At the HSE03 level, CoMg4NiO6 (space group C2/m) shows a calculated VBM–CBM gap of 4.02 eV.

At the AM05 level, merenskyite (PdTe2) (uniaxial strain ∥ [0001]: -2.25%) shows a mean atomic volume of 24.1 Å^3/atom. Experimentally, unstrained PdTe2 (P-3m1) has a volume of 23.90 Å³/atom (113 K, diffraction).

According to HSE, Mg3CdS4 (space group Cmmm) has a calculated VBM–CBM gap of 2.53 eV.

According to GGA-PBEsol, BiIn2Sb (space group I-42d) has a lowest Γ-point phonon frequency excluding acoustic modes (imaginary reported as negative) of 25.96 cm⁻¹.

At the PET-MAD-S 1.6 (machine-learned potential) level, K4GaBr5 (space group I4) (+3% biaxial strain in the (001) plane) shows an E_strained − E_unstrained of 6.729 meV per atom and a direction-averaged in-plane stress σ_ip (positive for tension) of 0.926 GPa.

At the rSCAN level, AlBa2BiO6 (space group Fm-3m) shows an enthalpy of formation of -2.50 eV atom⁻¹.

At the r²SCAN level, P2Rh2Sr (space group P3221) shows a lowest Γ-point phonon frequency excluding acoustic modes (imaginary reported as negative) of 107.6 cm⁻¹.

According to GGA-PBEsol, AlGa2N2P (space group Cm) has an aggregate shear-wave velocity V_S of 4.182 km/s and a Debye temperature derived from elastic moduli of 580.2 K.

According to GGA-PBEsol, HgMoO4 (space group C2/c) (+2.4% equibiaxial strain in (100)) has a total (electronic + ionic) dielectric constant of 12.2.

According to HSE, CuTlTe2 (space group I-42d) (-1.5% biaxial strain in the (001) plane) has a mean atomic volume of 31.1 Å^3/atom.

According to GGA-PBEsol, Ga3P2Sb (space group I-4m2) (+2.4% equibiaxial strain in (001)) has an E_strained − E_unstrained of 8.690 meV per atom and a direction-averaged in-plane stress σ_ip (positive for tension) of 2.566 GPa.

At the LDA level, AsBa3H3P2Zn3 (space group R3) shows a hole effective mass m_h* harmonically averaged over directions of 1.148 mₑ.